First-principles data

MACE-MPA-0 (machine-learned potential) run on VRuAgZn in F-43m (remark: doubtful: the cell is unstable against strain in DFT) finished: longitudinal acoustic velocity (polycrystalline average) = 4.391 km s⁻¹, polycrystalline transverse sound velocity = 1.454 km s⁻¹, Debye temperature from elastic constants = 201.8 K
HSE run on monoclinic Cu₄ZnAl in C2/m, +1.5% biaxial strain in the (100) plane finished: computed band gap = 0.00 eV
HSE run on trigonal ordered Ga₀.₆₂₅Al₀.₃₇₅P in P3m1 finished: computed E_g^dir = 2.428 eV
GGA-PBEsol run on ScCd2BiO6 in R3 (remark: doubtful) finished: total (electronic + ionic) dielectric constant = 20.1
MACE-MPA-0+D3(BJ) (machine-learned potential) run on beta-C₂H₂O₄, at 1 GPa (remark: doubtful: it relaxed to a cell whose proportions differ from the given one's by over 8%) finished: atomic volume = 10.2 A^3/atom; vs observed: C2H2O4 (P21/c) at ambient pressure: volume 9.77 Å³/atom (264 K, diffraction)
r²SCAN+rVV10 run on NiSi2 in Fm-3m, +2% biaxial strain in the (001) plane finished: atomic volume = 13.1 A^3/atom; vs observed: unstrained NiSi2 (Fm-3m): volume 13.17 Å³/atom (diffraction)
GGA-PBEsol run on W3Ta8Mo in Immm finished: atomic volume = 16.8 A^3/atom
r²SCAN+D3(BJ)-ATM run on HgMg2S2Se in R3m finished: atomic volume = 24.6 A^3/atom
r²SCAN run on rhombohedral HgZnSeTe in R3m finished: atomic volume = 28.9 A^3/atom
r²SCAN run on TaTiSn2C4 in P3m1 (remark: without LO-TO splitting) finished: highest phonon wavenumber at q = 0 (without LO–TO splitting) = 665 cm⁻¹
r²SCAN run on rhombohedral MgHfF₆ in R3̄ finished: electron effective mass = 0.62 mₑ
M06-SX run on tetragonal Zn₂GaPN₄ in I4̄, +2% biaxial strain in the (001) plane finished: computed E_g^dir = 4.672 eV
optB88-vdW run on tetragonal Ba₂SrAg in P4/mmm finished: density of states N(E) averaged over approximately E_F ± 0.2 eV = 1.034 states/eV per atom, Fermi-surface average of v_F = 2.998 10⁵ m/s, Drude plasma energy ħω_p averaged over directions = 2.890 eV, ħω_p,ab = 2.887 eV, ω_p ∥ c = 2.894 eV, direction-averaged ρλ = 22.73 10⁻¹⁶ Ω m²
r²SCAN run on monoclinic Mg₂Pb₄TeSSe₄ in C2/m finished: hole effective mass m_h* harmonically averaged over directions = 0.223 mₑ
r²SCAN+D3(BJ) run on orthorhombic Cs₃H₂F in Immm, -0.75% biaxial strain in the (001) plane finished: atomic volume = 29.2 A^3/atom
r²SCAN+SOC run on paramontroseite VO₂ finished: total magnetic moment per atom = 0.33 Bohr magnetons per atom
SevenNet-0+D3(BJ) (machine-learned potential) run on orthorhombic Sb2Se3 in Pnma, -3% biaxial strain in the (010) plane (remark: without LO-TO splitting) finished: highest phonon wavenumber at q = 0 (without LO–TO splitting) = 194 cm⁻¹; vs observed: Sb2Se3 (Pnma): highest zone-centre phonon 213 cm⁻¹ (at 300 K, by Raman spectroscopy, on a single crystal)
HSE run on monoclinic BaSrPb₄Te₆ in C2/m finished: mean nearest-neighbour (NN) distance of strontium for a coordination number of 6 = 3.328 Å, mean nearest-neighbour (NN) distance of barium for a coordination number of 6 = 3.425 Å
BLYP run on cubic Li₂AgAl in F4̄3m finished: computed band gap = 0.00 eV
PET-OMAD-S (machine-learned potential) run on NaCl-type CsF, +1.6% uniaxial strain along [001] finished: strain energy per atom = 0.787 meV atom⁻¹, uniaxial stress (tension positive) = 0.583 GPa
r²SCAN run on tetragonal MoGeSi in P4/mmm finished: ρλ product along [001] = 51.98 10⁻¹⁶ Ω m²
r²SCAN+D3(BJ) run on D022 TiAl3 in I4/mmm finished: density of states N(E) averaged over approximately E_F ± 0.2 eV = 0.400 states/eV per atom, Fermi-surface average of v_F = 5.046 10⁵ m/s
EAM (force field) run on orthorhombic Ni₅Al in Cmmm, -3% uniaxial strain along [001] finished: strain energy per atom = 1.686 meV atom⁻¹, uniaxial stress (tension positive) = -1.134 GPa
GGA-PBEsol run on Rh3Pt3Au2Zn4 in I4/mmm, -2.4% uniaxial strain along [001] finished: density of states N(E) averaged over approximately E_F ± 0.4 eV = 0.715 states/eV per atom, strain energy per atom = 1.290 meV atom⁻¹, uniaxial stress (tension positive) = -1.187 GPa